First-principles data

crystal; symmetry; case; functional; remark; result; experiment
SnSi2; I-4m2; -1% biaxial strain in the (001) plane; PBEsol on HSE06 bands with spin–orbit coupling; doubtful; "electron mobility averaged over all directions at 300 K 482.2 cm²/(V s); electron mobility μn (avg. in strained plane, T = 300 K) 661.3 cm²/(V s); electron mobility perpendicular to the strained plane at 300 K 123.9 cm²/(V s); hole mobility μh normal to the plane of strain at 300 K 4794 cm²/(V s)"; -
Zn3S2Se; I-4m2; -0.5% biaxial strain in the (100) plane; PBEsol on HSE06 bands with spin–orbit coupling; -; "electron mobility averaged over all directions at 300 K 510.0 cm²/(V s); electron mobility μn (avg. in strained plane, T = 300 K) 508.6 cm²/(V s); electron mobility perpendicular to the strained plane at 300 K 512.8 cm²/(V s); μp at 300 K (isotropic average) 64.13 cm²/(V s); mean mobility of holes parallel to the strained plane at 300 K 76.50 cm²/(V s); hole mobility μh normal to the plane of strain at 300 K 39.38 cm²/(V s)"; -
Mg2SSe; P-4m2; -; PBEsol on HSE06 bands with spin–orbit coupling; -; "electron mobility averaged over all directions at 300 K 239.6 cm²/(V s); μn (⊥ c, T = 300 K) 237.4 cm²/(V s); electron mobility along the c axis at 300 K 244.1 cm²/(V s); μp at 300 K (isotropic average) 14.34 cm²/(V s); μh,ab (300 K) 16.98 cm²/(V s); μh,c (300 K) 9.042 cm²/(V s)"; -
ordered AlP0.5As0.5; I-42d, tetragonal; -; PBEsol on HSE06 bands with spin–orbit coupling; -; "electron mobility averaged over all directions at 300 K 501.4 cm²/(V s); μn (⊥ c, T = 300 K) 511.2 cm²/(V s); electron mobility along the c axis at 300 K 481.7 cm²/(V s); μp at 300 K (isotropic average) 143.2 cm²/(V s); μh,ab (300 K) 141.9 cm²/(V s); μh,c (300 K) 145.9 cm²/(V s)"; -
ordered In0.5Al0.5N; I-42d, tetragonal; uniaxial [001] strain of -1.5%; PBEsol on HSE06 bands with spin–orbit coupling; -; "electron mobility averaged over all directions at 300 K 685.6 cm²/(V s); electron mobility along the stress direction at 300 K 619.6 cm²/(V s); μn (⊥ stress, avg., 300 K) 718.6 cm²/(V s); μp at 300 K (isotropic average) 51.01 cm²/(V s); μh along the stress axis at 300 K 75.95 cm²/(V s); 300 K mobility of holes averaged over directions perpendicular to the stress 38.55 cm²/(V s)"; -
TiIrCdAl; F-43m; -; PBEsol on HSE06 bands with spin–orbit coupling; -; "electron mobility averaged over all directions at 300 K 20.34 cm²/(V s); μp at 300 K (isotropic average) 50.27 cm²/(V s)"; -
YPtSb; F-43m, cubic; uniaxial [111] strain of -1.5%; PBEsol on HSE06 bands with spin–orbit coupling; -; "electron mobility averaged over all directions at 300 K 507.6 cm²/(V s); electron mobility along the stress direction at 300 K 431.5 cm²/(V s); μn (⊥ stress, avg., 300 K) 545.6 cm²/(V s); μp at 300 K (isotropic average) 3051 cm²/(V s); μh along the stress axis at 300 K 4907 cm²/(V s); 300 K mobility of holes averaged over directions perpendicular to the stress 2122 cm²/(V s)"; YPtSb (F-43m): hole mobility = 164 cm²/(V s) (polycrystal, 92.4% dense, 1.8e+19 carriers per cm³, 300 K, Hall mobility, van der Pauw Hall effect)
wurtzite CdS; P63mc, hexagonal; -; PBEsol on HSE06 bands with spin–orbit coupling; -; "electron mobility averaged over all directions at 300 K 386.1 cm²/(V s); μn (⊥ c, T = 300 K) 389.0 cm²/(V s); electron mobility along the c axis at 300 K 380.4 cm²/(V s); electron mobility along the stress direction at 300 K 389.0 cm²/(V s); μn (⊥ stress, avg., 300 K) 384.7 cm²/(V s); μp at 300 K (isotropic average) 23.80 cm²/(V s)"; electron mobility = 0.034 m²/(V s), or 340 cm²/(V s) (300 K, intrinsic), electron mobility = 265 cm²/(V s) (in the basal plane, 295 K, drift mobility, time of flight), hole mobility = 50 cm²/(V s) (hexagonal, 300 K, highest reported)
ordered Sc0.5Ga0.5N; R-3m, rhombohedral; uniaxial [11-20] strain of +1.6%; PBEsol on HSE06 bands with spin–orbit coupling; doubtful: the k-mesh, or the interpolation on it, may be too coarse; "electron mobility averaged over all directions at 300 K 218.1 cm²/(V s); electron mobility along the stress direction at 300 K 208.8 cm²/(V s); μn (⊥ stress, avg., 300 K) 222.8 cm²/(V s); μp at 300 K (isotropic average) 89.89 cm²/(V s); μh along the stress axis at 300 K 37.12 cm²/(V s); 300 K mobility of holes averaged over directions perpendicular to the stress 116.3 cm²/(V s)"; -
Zn2SSe; P3m1; -; PBEsol on HSE06 bands with spin–orbit coupling; -; "electron mobility averaged over all directions at 300 K 470.9 cm²/(V s); μn (⊥ c, T = 300 K) 460.6 cm²/(V s); electron mobility along the c axis at 300 K 491.4 cm²/(V s); μp at 300 K (isotropic average) 69.68 cm²/(V s); μh,ab (300 K) 91.78 cm²/(V s); μh,c (300 K) 25.48 cm²/(V s)"; -
ZnAlAsS; R3m; -; PBEsol on HSE06 bands with spin–orbit coupling; -; "electron mobility averaged over all directions at 300 K 565.3 cm²/(V s); μn (⊥ c, T = 300 K) 528.5 cm²/(V s); electron mobility along the c axis at 300 K 638.8 cm²/(V s); μp at 300 K (isotropic average) 134.5 cm²/(V s); μh,ab (300 K) 185.3 cm²/(V s); μh,c (300 K) 32.99 cm²/(V s)"; -
InGa2P3; I-4m2, tetragonal; -; PBEsol on HSE06 bands with spin–orbit coupling; -; "electron mobility averaged over all directions at 300 K 2091 cm²/(V s); μn (⊥ c, T = 300 K) 2262 cm²/(V s); electron mobility along the c axis at 300 K 1750 cm²/(V s); electron mobility μn (avg. in strained plane, T = 300 K) 2262 cm²/(V s); electron mobility perpendicular to the strained plane at 300 K 1750 cm²/(V s); μp at 300 K (isotropic average) 273.1 cm²/(V s)"; -
GaS; R-3m; -; PBEsol on HSE06 bands with spin–orbit coupling; doubtful; "electron mobility averaged over all directions at 300 K 77.45 cm²/(V s); μn (⊥ c, T = 300 K) 68.18 cm²/(V s); electron mobility along the c axis at 300 K 96.01 cm²/(V s); μp at 300 K (isotropic average) 66.87 cm²/(V s); μh,ab (300 K) 20.58 cm²/(V s); μh,c (300 K) 159.4 cm²/(V s)"; GaS (P63/mmc): electron mobility = 12 cm²/(V s) (Hall mobility), hole mobility = 80 cm²/(V s) (295 K), hole mobility = 80 cm²/(V s)
PtS2; P63mc, hexagonal; -; PBEsol on HSE06 bands with spin–orbit coupling; -; "electron mobility averaged over all directions at 300 K 562.4 cm²/(V s); μn (⊥ c, T = 300 K) 588.6 cm²/(V s); electron mobility along the c axis at 300 K 509.8 cm²/(V s); electron mobility μn (avg. in strained plane, T = 300 K) 588.6 cm²/(V s); electron mobility perpendicular to the strained plane at 300 K 509.8 cm²/(V s); μp at 300 K (isotropic average) 41.56 cm²/(V s)"; -
NaAgS; P4/nmm; -; PBEsol on HSE06 bands with spin–orbit coupling; -; "electron mobility averaged over all directions at 300 K 113.2 cm²/(V s); μn (⊥ c, T = 300 K) 115.2 cm²/(V s); electron mobility along the c axis at 300 K 109.0 cm²/(V s)"; -
AlSiP; R3m, rhombohedral; (11-20) in-plane biaxial strain of +1.5%; PBEsol on HSE06 bands with spin–orbit coupling; -; "electron mobility averaged over all directions at 300 K 325.4 cm²/(V s); electron mobility μn (avg. in strained plane, T = 300 K) 375.8 cm²/(V s); electron mobility perpendicular to the strained plane at 300 K 224.4 cm²/(V s); μp at 300 K (isotropic average) 361.3 cm²/(V s); mean mobility of holes parallel to the strained plane at 300 K 129.9 cm²/(V s); hole mobility μh normal to the plane of strain at 300 K 824.0 cm²/(V s)"; -